First-principles data

| compound | symmetry | system | observed | theory | remark | result |
|---|---|---|---|---|---|---|
| Nb2W5C2N5 | P-6m2 | Zr substituting for W (site 1 of 3), 20% Zr | - | PBEsol | - | density of states within about 0.4 eV of the Fermi energy 0.292 states/eV per atom |
| yttrium orthoaluminate (YAlO3) | Pmc21 | - | - | vdW-DF | - | theoretical direct band gap 4.622 eV |
| ilmenite CoMnO3 | - | - | - | PBEsol+DMFT | - | largest lasting magnetic moment of any d shell in the paramagnetic regime 2.955 μB; largest equal-time local magnetic moment of any d shell 3.133 μB |
| Al2Hf2Ni3Pd | P3m1 | - | - | HSE06 | doubtful: it includes the strain energy of another functional's geometry | E_form -0.7 eV atom⁻¹ |
| Ba2Cd2Cu2S5(100) surface | C2/m | 6.6 Å film | - | HISS+SOC | - | ionization energy 4.4 eV |
| C5HfNb2Ta2 | R-3m | Ti-on-Ta substitution, 1 in 8 | - | PBEsol | - | density of states within about 0.4 eV of the Fermi energy 0.297 states/eV per atom |
| PdTa4V4 | Cm | - | - | HSE03 | - | theoretical Eg 0.0 eV |
| Au2Ba4Cu | C2/m | - | - | r2SCAN | - | Debye temperature derived from elastic moduli 124.5 K |
| GeN4Si2 | P21/m | - | - | evGW@r2SCAN | - | theoretical widest gap in the density of states around EF 6.123 eV; theoretical energy gap between occupied and unoccupied states 6.123 eV |
| Ga2Ge2O7 | P21/c | - | - | HSE06 | - | unit cell dimension a 4.989 Å; cell length b 9.716 Å; lattice constant c 5.615 Å |
| CsNaCd2Sb2 | P-3m1 | (11-20) surface, 7.3 Å film | - | r2SCAN+D3(BJ)-ATM | - | theoretical Eg 0.3 eV |
| Ca5NbO6 | C2/m | - | - | r2SCAN | - | D_calc 4.104 g/cc; mean nearest-neighbour (NN) spacing 2.304 Å; unit cell dimension a 5.781 Å; cell length b 10.01 Å; lattice constant c 5.781 Å; lattice parameter β (conventional cell) 109.5 degrees |
| Ga2Pt2Zn | - | (100) surface slab, about 14 Å thick (on the ordered crystal's own axes), with Sn for the outermost Ga | - | LDA | - | E_vac − EF 4.8 eV |
| stannite-type Cu2HgSnTe4 | - | Bi-on-Sn substitution, 1 in 4 | - | sX-LDA | - | cell spin magnetic moment 1 μB; max. atomic spin moment ms 0.068 μB |
| Au2Nb | Cmmm | - | Au2Nb (P6/mmm): volume = 16.69 Å³/atom (diffraction) | PBEsol | - | atomic volume 17 A^3/atom |
| CCu2LaOs2 | P4/mmm | - | - | r2SCAN | - | unit cell dimension a 4.032 Å; lattice constant c 5.693 Å; D_calc 11.81 g/cc; mean nearest-neighbour (NN) spacing 2.282 Å; average bond length from Cu to its 5 closest atoms 2.563 Å |